First-principles data

crystal	space group	method	calculated bandgap [eV]	observed
In₂Rb₂As₂O	C2/m, No. 12	r2SCAN+rVV10	1.3	-
TlNaO₂	R3̄m, No. 166	r2SCAN meta-GGA	1.1	-
Ni₄Hf₃As₄	Pm, No. 6	r2SCAN meta-GGA	0.0	-
Co₉YSi₄	I4/mcm, No. 140	r2SCAN meta-GGA	0.0	band gap = 0 eV (a metal, no gap)